{"compound": "CuAu-ordered CuInS2", "space_group": "P-4m2", "system": "+1.5% biaxial strain in the (110) plane", "method": "HSE06", "remark": "without LO-TO splitting", "top zone-centre optical mode [cm⁻¹]": 304, "expt.": "unstrained CuInS2 (I-42d): highest zone-centre phonon 328 cm⁻¹ (infrared spectroscopy)"}
{"compound": "CaPt2GaSi", "space_group": "I4mm", "method": "r2SCAN", "atomic volume [Å3/atom]": 18}
{"compound": "Ba3CoO6", "space_group": "C2/m", "method": "r2SCAN", "lowest ω_opt(Γ) (< 0 if imaginary) [cm⁻¹]": 81.01}
{"compound": "MgSe", "space_group": "P4/nmm", "method": "HSE06+D3", "atomic volume [Å3/atom]": 24}
{"compound": "Rb2LuBiS4", "space_group": "P2/m", "system": "at 4 GPa", "method": "HSE06", "remark": "without LO-TO splitting", "top zone-centre optical mode [cm⁻¹]": 287}
{"compound": "KTaAs2", "space_group": "I-42d", "method": "HSE06", "computed electronic band gap [eV]": 1.0}
{"compound": "Te2Se", "space_group": "P63mc", "system": "+1% uniaxial strain along [1-100]", "method": "HSE06+D3", "computed electronic band gap [eV]": 0.8}
{"compound": "LiNbIrGa", "space_group": "F-43m", "method": "BEEF-vdW", "remark": "without LO-TO splitting", "top zone-centre optical mode [cm⁻¹]": 458}
{"compound": "PdNiGe2", "space_group": "Pmc21", "system": "on the lattice of CoNiGe2", "method": "r2SCAN", "average distance from each atom to its closest neighbor [Å]": 2.323, "average of the 10 shortest interatomic distances from the Pd site [Å]": 2.598}
{"compound": "Mg2In3GaO8", "space_group": "R-3m", "method": "HISS", "computed Eg (direct) [eV]": 4.620}
{"compound": "Zn2HfO4", "space_group": "Imma", "method": "PBEsol", "electron effective mass [m_e]": 0.30}
{"compound": "RbO", "space_group": "Immm", "system": "on the lattice of CsO", "method": "LDA", "directional harmonic mean hole mass ⟨1/mh*⟩⁻¹ [m_e]": 3.148}
{"compound": "Na2Be2SbAs", "space_group": "P-3m1", "system": "2 + 2 superlattice", "method": "r2SCAN", "ρ [g/cm^3]": 3.447, "average distance from each atom to its closest neighbor [Å]": 2.607, "length of lattice vector a [Å]": 3.998, "c [Å]": 18.14, "mean bond length at the As site for 3-fold coordination [Å]": 2.308, "mean bond length at the Sb site for 3-fold coordination [Å]": 2.308}
{"compound": "Si6MoWCo4", "space_group": "I4/mmm", "method": "PET-OMat-S (machine-learned potential)", "remark": "doubtful: the cell is unstable against strain in DFT", "elastic tensor component C11 [GPa]": 242.0, "elastic tensor component C12 [GPa]": 160.5, "elastic tensor component C13 [GPa]": 171.0, "elastic tensor component C33 [GPa]": 303.5, "elastic tensor component C44 [GPa]": 73.40}
{"compound": "Ca4SSe3", "space_group": "Pmmm", "method": "r2SCAN", "ρ [g/cm^3]": 3.512, "average distance from each atom to its closest neighbor [Å]": 2.917, "length of lattice vector a [Å]": 4.152, "cell parameter along the b axis [Å]": 5.880, "c [Å]": 8.313, "average of the 6 shortest interatomic distances from the Ca site [Å]": 2.939}
{"compound": "AlN", "space_group": "R3m", "method": "PET-OMat-S+D3(BJ) (machine-learned potential)", "formation energy per atom [eV per atom]": -1.5, "expt.": "AlN (P63mc): formation enthalpy -318 kJ/mol, or -1.648 eV/atom (298.15 K)"}
{"compound": "KRbAl2Te4", "space_group": "P2/m", "method": "r2SCAN", "ρ [g/cm^3]": 3.823, "average distance from each atom to its closest neighbor [Å]": 2.893, "length of lattice vector a [Å]": 6.308, "cell parameter along the b axis [Å]": 6.586, "c [Å]": 7.806, "β (conventional cell) [degrees]": 112.7}
{"compound": "HfCuNiAl", "space_group": "P63mc", "method": "PBEsol", "average DOS within approximately ±0.2 eV of the Fermi level [states/eV per atom]": 0.560, "Voigt–Reuss–Hill shear modulus [GPa]": 79.64, "VRH-averaged elastic modulus E [GPa]": 204.5, "elastic tensor component C11 [GPa]": 271.3, "elastic tensor component C12 [GPa]": 111.9, "elastic tensor component C13 [GPa]": 93.02}
{"compound": "Sn2NiF6", "space_group": "P-3", "method": "LDA", "net magnetization [μB per atom]": 0.2}
{"compound": "YScInAl", "space_group": "P4mm", "method": "SevenNet-0 (machine-learned potential)", "Voigt–Reuss–Hill shear modulus [GPa]": 9.06, "VRH-averaged elastic modulus E [GPa]": 25.92, "elastic tensor component C11 [GPa]": 63.20, "elastic tensor component C12 [GPa]": 61.62, "elastic tensor component C13 [GPa]": 58.27, "elastic tensor component C33 [GPa]": 71.51}
{"compound": "Zr2TiC3", "space_group": "Immm", "method": "r2SCAN+D3(BJ)-ATM", "atomic volume [Å3/atom]": 12}
{"compound": "Au4SnSb", "space_group": "C2/m", "method": "PBEsol", "average DOS within approximately ±0.2 eV of the Fermi level [states/eV per atom]": 0.417, "isotropically averaged Drude plasma energy [eV]": 7.770, "direction-averaged ρλ [10⁻¹⁶ Ω m²]": 9.309}
{"compound": "In4AuCu", "space_group": "I422", "method": "HSE06", "computed electronic band gap [eV]": 0.0}
{"compound": "LaCr2SiGeC", "space_group": "P4mm", "method": "LDA", "remark": "doubtful: it includes the strain energy of another functional's geometry", "mixing enthalpy with respect to P4/mmm LaCr2Si2C and P4/mmm LaCr2Ge2C [meV per atom]": 18.64}